We ran HSE06@PBE on GeC₃Si₄O₁₆ (space group C2) and found that its calculated bandgap is 7.18 eV. When In₃GaAlP₂As₃ (space group Cm) is calculated with DFT-LDA (remark: doubtful: it includes the strain energy of another functional's geometry), the In₄AlP₂As₃–Ga₄AlP₂As₃ mixing energy (Cm endmembers as reference) is 5.592 meV/atom. When HgZn₃TeSe₃ (space group Cm) is calculated with Stillinger-Weber (force field), the speed of sound (shear waves, polycrystal) is 2.102 km s⁻¹ and the Θ_D (elastic) is 238.2 K. We ran PET-MAD-S 1.6 (machine-learned potential) on the Be₂GaTi₃ (10-10) surface (space group P-3m1) (7.3 Å slab) and found that its surface energy σ is 2.16 J/m2. When the In₂GaAl₂Sb₅ (100) surface (space group Imm2) (6.8 Å slab) is calculated with DFT (PBEsol) (remark: doubtful: it includes the strain energy of another functional's geometry), the surface energy σ is 0.58 J/m2. When MgNiO₂ (space group R-3m) is calculated with DFT (PBE), the a-axis lattice constant is 3.012 Å and the lattice parameter c is 14.42 Å. When ordered W₀.₅Mo₀.₅C (space group P-3m1) is calculated with DFT (PBEsol) (remark: doubtful: it includes the strain energy of another functional's geometry), the formation energy per atom is -0.05 eV/atom. We ran DFT-LDA on a sheet of CuSe (copper(II) selenide) (space group P4/nmm) (layer count 1) and found that its vacuum work function is 5.87 eV. We ran r2SCAN meta-GGA on Al substituting for Hg in LiAc4HgGe2 (space group R-3m) (1 in 4) (remark: doubtful: the cells may differ in a second way, such as a distortion that only some of them made, so their differences needn't come from the stated change) and found that its substitution energy is 0.37 eV. We ran r2SCAN meta-GGA on LaGdY₁₀ (space group Cm) and found that its average DOS within approximately ±0.4 eV of the Fermi level is 1.066 states/eV per atom, its spin polarisation in the vicinity of the Fermi level is 1.52 % and its largest local spin magnetic moment μ_spin is 7.693 μ_B. We ran DFT (PBEsol) on substitutional C on the P site (CP) in pyrite-type silicon diphosphide (1 in every 16 substituted) and found that its average DOS within approximately ±0.4 eV of the Fermi level is 0.176 states/eV per atom. We ran MACE-MPA-0+D3(BJ) (machine-learned potential) on ordered Al₁.₅Ga₀.₅O₃ (space group R3) and found that its volume per atom is 8.9 A^3/atom. When BaSrScTaO₆ (space group F-43m) is calculated with PW91 (remark: doubtful), the direction-averaged hole mass m_h (harmonic mean) is 1.325 m0. We ran DFT (PBEsol) on Heusler ScCu₂In (space group Fm-3m) and found that its volume per atom is 15.7 A^3/atom. In the lab, it shows a volume of 16.09 Å³/atom (diffraction). When a sheet of GeBiSbTe₂Se₂ is calculated with LAK, the electron affinity is 4.71 eV. When La4HfZr3O14 (space group R-3m) is calculated with DFT (PBE), the volume per atom is 14.5 A^3/atom. We ran HSE06 hybrid DFT on ordered Sc₀.₅In₀.₅N (space group C2/m) and found that its calculated widest DOS gap near the Fermi level E_F is 2.593 eV and its calculated energy separation between the highest filled and lowest empty states is 2.593 eV. When a neutral Cu interstitial in Cu2Al3 (space group P-3m1) (45-atom cell) is calculated with DFT (PBE), the average DOS within approximately ±0.4 eV of the Fermi level is 0.272 states/eV per atom. When substitutional Sb on the Ge site (SbGe) in GeSi₆C (space group Pm) (1 in every 4 substituted) is calculated with DFT (PBEsol), the average DOS within approximately ±0.4 eV of the Fermi level is 0.153 states/eV per atom. We ran PET-OMAD-S (machine-learned potential) on CdZnSeTe (space group R3m) and found that its volume per atom is 28.0 A^3/atom. When the (001) surface of vanadium dioxide(R) (7.1 Å slab) is calculated with RPBE, the average DOS within approximately ±0.2 eV of the Fermi level is 0.439 states/eV per atom, the spin polarisation in the vicinity of the Fermi level is 98.16 % and the largest local spin magnetic moment μ_spin is 1.036 μ_B. We ran rev-vdW-DF2 on a sheet of GeO (germanium monoxide) (space group P4/nmm) (5-layer) and found that its direction-averaged hole mass m_h (harmonic mean) is 1.260 m0. When substitutional In on the W site (InW) in NbWS₂Te₂ (space group P-6m2) (1 in every 4 substituted) is calculated with r²SCAN+rVV10, the a-axis lattice constant is 3.474 Å, the lattice parameter c is 13.23 Å, the mean distance between the dopant and its 6 nearest neighbours is 2.630 Å and the ΔV_atom/V_atom is 4.753 %. When Al substituting for Sn in a sheet of TiSn2Se6 (1 in 6) is calculated with RPBE, the vacuum work function is 5.76 eV. We ran TPSS on the TiGeO₄ (001) surface (space group P2₁/c) (4.9 Å slab) and found that its electron affinity is 4.50 eV. When a (11-20) film of Sr₂NF (strontium nitride fluoride) (~8 Å thick ({110} of the parent cubic lattice), outermost F replaced by Cl) is calculated with DFT (PBE), the electron affinity is 1.78 eV. When ThOSe (thorium oxyselenide) (space group P4/nmm) is calculated with r²SCAN+rVV10, the calculated lowest direct bandgap is 1.206 eV. In experiments on ThOSe (P4/nmm), the band gap is 1.65 eV (single crystal, single-crystal optical absorption). When InAl₅N₆ (space group P3m1) is calculated with DFT (PBEsol), the a-axis lattice constant is 3.160 Å and the lattice parameter c is 15.63 Å. When a sheet of ordered InTe₀.₅Se₀.₅ (space group R3m) (3-layer) is calculated with PBE+D3(BJ), the cleavage energy is 0.33 J/m2. When the Cs₂KRbS₆ (010) surface (space group Cm) (15.3 Å slab) is calculated with r2SCAN meta-GGA (remark: doubtful: it includes the strain energy of another functional's geometry), the surface energy σ is 0.26 J/m2. When LiZn3 (space group P63/mmc) is calculated with PBEsol+D3(BJ), the calculated bandgap is 0.00 eV. When scrutinyite-type tin dioxide is calculated with GW (G0W0 from PBE), the calculated bandgap is 2.52 eV. In experiments on SnO2 (Pbcn), the band gap is 3.74 eV (film, optical transmission).